At the DFT-PBEsol level, IrRu3GeSi3 (R3) (at 4.5 GPa) shows a cell parameter a of 6.624 Å, a lattice constant c of 8.248 Å, a density ρ of 10.37 g/cm3, an average nearest-neighbour interatomic distance of 2.403 Å and a ⟨dNN⟩ (Ru site, 13-fold coordination) of 2.694 Å.
At the DFT-PBE level, Fe3GeC2 (P6_3/mmc) shows a cell parameter a of 2.962 Å and a lattice constant c of 15.73 Å.
According to DFT-PBEsol, MgZrH3 (Cmcm) has a cell parameter a of 3.217 Å, a unit-cell parameter b of 12.15 Å, a lattice constant c of 5.255 Å, a density ρ of 3.832 g/cm3 and an average nearest-neighbour interatomic distance of 1.968 Å.
At the PBE+D3(BJ) level, ordered TiPtS0.5Se3.5 (P3m1) shows a cell parameter a of 3.621 Å, a lattice constant c of 21.57 Å, a density ρ of 7.258 g/cm3, an average nearest-neighbour interatomic distance of 2.515 Å, a shortest S–X distance (X in the first shell) of 2.452 Å and a longest S–neighbour distance in the first coordination sphere of 2.452 Å.
According to rev-vdW-DF2, MnPS3 (C2/m) (-0.8% biaxial strain in the (001) plane) has a cell parameter a of 5.946 Å, a unit-cell parameter b of 10.31 Å, a lattice constant c of 6.710 Å, a density ρ of 3.074 g/cm3, an average nearest-neighbour interatomic distance of 2.144 Å and a shortest P–X distance (X in the first shell) of 2.040 Å. As measured, MnPS3 (monoclinic layered, C2/m) has a = 6.078, b = 10.533, c = 6.789 Å (single crystal, single-crystal XRD, on the paper's own axes).
According to DFT-PBE, cubic PbHfO3 (Pm-3m) has a cell parameter a of 4.153 Å, a density ρ of 10.06 g/cm3, an average nearest-neighbour interatomic distance of 2.248 Å, a shortest O–X distance (X in the first shell) of 2.076 Å and a longest O–neighbour distance in the first coordination sphere of 2.076 Å.
According to DFT-PBE, TmCoGa3 (Cmcm) has a cell parameter a of 6.226 Å, a unit-cell parameter b of 9.872 Å and a lattice constant c of 5.603 Å.
At the DFT-PBEsol level, HgZnTe2 (P3m1) (+1% uniaxial strain along [0001]) shows a cell parameter a of 4.423 Å, a lattice constant c of 7.399 Å, a density ρ of 6.905 g/cm3, an average nearest-neighbour interatomic distance of 2.692 Å, a shortest Hg–X distance (X in the first shell) of 2.792 Å and a longest Hg–neighbour distance in the first coordination sphere of 2.804 Å.
At the DFT-PBEsol level, FeCoNi (P3m1) (+2% uniaxial strain along [0001]) shows a cell parameter a of 2.447 Å, a lattice constant c of 6.219 Å, a density ρ of 8.934 g/cm3, an average nearest-neighbour interatomic distance of 2.447 Å, a shortest Co–X distance (X in the first shell) of 2.447 Å and a longest Co–neighbour distance in the first coordination sphere of 2.531 Å.
At the DFT-PBEsol level, KLaSn2O6 (P4/mmm) shows a cell parameter a of 4.050 Å, a lattice constant c of 8.185 Å, a density ρ of 6.326 g/cm3, an average nearest-neighbour interatomic distance of 2.187 Å, a shortest Sn–X distance (X in the first shell) of 2.015 Å and a longest Sn–neighbour distance in the first coordination sphere of 2.078 Å.
At the DFT-PBE level, ordered CuIn0.5Ga0.5O2 (Pmma) (+3% uniaxial deformation along [001]) shows a cell parameter a of 11.56 Å, a unit-cell parameter b of 3.157 Å, a lattice constant c of 5.722 Å, a density ρ of 5.973 g/cm3, an average nearest-neighbour interatomic distance of 1.925 Å and a shortest Cu–X distance (X in the first shell) of 1.860 Å.
At the DFT-r2SCAN level, cubic CsPbBr3 (Pm-3m) shows a cell parameter a of 5.944 Å, a density ρ of 4.586 g/cm3, an average nearest-neighbour interatomic distance of 3.218 Å, a shortest Pb–X distance (X in the first shell) of 2.972 Å and a longest Pb–neighbour distance in the first coordination sphere of 2.972 Å. In the lab, CsPbBr3 (Pm-3m) shows a = 5.874 Å (cubic perovskite). In the lab, CsPbBr3 (orthorhombic, Pnma) shows a density of 4.86 g/cm³.
At the DFT-PBE level, Sr2In2AlPb (P3m1) (+1.2% uniaxial deformation along [1-100]) shows a cell parameter a of 5.024 Å, a density ρ of 5.744 g/cm3, an average nearest-neighbour interatomic distance of 3.111 Å, a shortest Pb–X distance (X in the first shell) of 3.066 Å, a longest Pb–neighbour distance in the first coordination sphere of 3.420 Å and an average Poisson strain of -0.589 %.
At the DFT-r2SCAN level, ZrTaNb2N4 (P-6m2) (-1.5% uniaxial deformation along [0001]) shows a cell parameter a of 3.017 Å, a lattice constant c of 11.01 Å, a density ρ of 9.830 g/cm3, an average nearest-neighbour interatomic distance of 2.201 Å, a shortest Ta–X distance (X in the first shell) of 2.208 Å and a longest Ta–neighbour distance in the first coordination sphere of 2.208 Å.
According to PBE+D3(BJ), SnMoS2Se2 (P3m1) ((0001) in-plane biaxial strain of -1.6%) has a cell parameter a of 3.378 Å.
According to PBE+D3(BJ), HfCl4 (P2/c) (+0.5% uniaxial deformation along [001]) has a cell parameter a of 6.296 Å, a unit-cell parameter b of 7.322 Å, a lattice constant c of 6.207 Å, a density ρ of 3.933 g/cm3, an average nearest-neighbour interatomic distance of 2.385 Å and a shortest Cl–X distance (X in the first shell) of 2.317 Å. In the lab, HfCl4 (P2/c) shows a = 6.327, b = 7.377, c = 6.2 Å (diffraction, on the paper's own axes). In the lab, unstrained HfCl4 (P2/c) shows a density of 3.9 g/cm³.
At the DFT (LDA) level, Sr2NbSnO6 (P4/mmm) shows a cell parameter a of 3.991 Å, a lattice constant c of 8.043 Å, a density ρ of 6.259 g/cm3 and an average nearest-neighbour interatomic distance of 2.161 Å.
At the DFT-PBE level, Sn3SiC2 (P3m1) (at 3 GPa) shows a cell parameter a of 3.288 Å, a lattice constant c of 11.81 Å, a density ρ of 6.131 g/cm3, an average nearest-neighbour interatomic distance of 2.172 Å and a mean radius of the first coordination shell around the tin site of 2.236 Å.
According to DFT-PBEsol, PbSnS2 (Pmm2) has a cell parameter a of 4.116 Å, a unit-cell parameter b of 5.823 Å, a lattice constant c of 4.152 Å, a density ρ of 6.509 g/cm3 and an average nearest-neighbour interatomic distance of 2.837 Å. Experimentally, PbSnS2 (teallite, Pnma) has a density of 6.57 g/cm³ (calculated from X-ray cell).
According to DFT-PBE, HfNb4C5 (R-3m) has a cell parameter a of 3.193 Å, a lattice constant c of 39.05 Å, a density ρ of 8.815 g/cm3, an average nearest-neighbour interatomic distance of 2.248 Å, a shortest Nb–X distance (X in the first shell) of 2.231 Å and a longest Nb–neighbour distance in the first coordination sphere of 2.263 Å.
At the DFT-PBEsol level, ordered TiSi0.5Ge0.5 (Pmma) ((100) in-plane biaxial strain of +1.5%) shows a cell parameter a of 6.366 Å, a unit-cell parameter b of 3.543 Å, a lattice constant c of 6.095 Å, a density ρ of 4.745 g/cm3, an average nearest-neighbour interatomic distance of 2.585 Å and a shortest Ge–X distance (X in the first shell) of 2.586 Å.
According to DFT-PBEsol, YSc2InN4 (P2/m) has a cell parameter a of 5.623 Å, a unit-cell parameter b of 3.275 Å, a lattice constant c of 5.692 Å, a density ρ of 5.890 g/cm3, an average nearest-neighbour interatomic distance of 2.274 Å and a β (conventional cell) of 109.9 degrees.
According to DFT-PBE, ordered ScAl0.5Ga0.5O3 (R3) has a cell parameter a of 5.165 Å, a lattice constant c of 13.68 Å, a density ρ of 4.455 g/cm3, an average nearest-neighbour interatomic distance of 1.954 Å, a shortest O–X distance (X in the first shell) of 1.895 Å and a longest O–neighbour distance in the first coordination sphere of 2.198 Å.
According to rev-vdW-DF2, Ge3Ga2Te6 (R3m) ((0001) in-plane biaxial strain of -2%) has a cell parameter a of 4.026 Å, a lattice constant c of 63.19 Å, a density ρ of 6.306 g/cm3, an average nearest-neighbour interatomic distance of 2.795 Å, a shortest Te–X distance (X in the first shell) of 2.775 Å and a longest Te–neighbour distance in the first coordination sphere of 2.939 Å.